DFT results

AlBAs2, (11-20)-cut slab, slab thickness ca. 9 Å, Miller indices {110} referred to the underlying cubic lattice by PBEsol => VBM depth below vacuum 4.95 eV
CaZn2P2 (space group P-3m1), (11-20) surface, 4.0 Å film by r2SCAN => VBM depth below vacuum 4.71 eV; vs measured: CaZn2P2 (P-3m1): ionisation energy = 5 eV (powder, photoelectron yield spectroscopy)
InGaAlP3(010) surface (space group Imm2, #44), thickness t = 4.0 Å by r2SCAN+rVV10 => VBM depth below vacuum 5.74 eV
Sr2HfSnO6(100) surface (space group I4/m, #87), thickness t = 5.6 Å by r2SCAN+D3(BJ) => VBM depth below vacuum 5.62 eV
β-potassium bismuth sulfide(11-20) surface, thickness t = 4.2 Å by WC => VBM depth below vacuum 4.45 eV
2H-WS2 (space group P63/mmc), sheet, 3 layers by rev-vdW-DF2 => VBM depth below vacuum 5.42 eV; vs measured: WS2 (R3m): ionisation energy = 5.74 eV (film, 1 layer)
BiAsSeTe2, sheet by PBEsol (remark: doubtful) => VBM depth below vacuum 5.47 eV
yellow thallous iodide, 2D sheet, 2L by HSE06@PBE => VBM depth below vacuum 5.54 eV; vs measured: TlI (Cmcm): ionisation energy = 5.6 eV (p-type)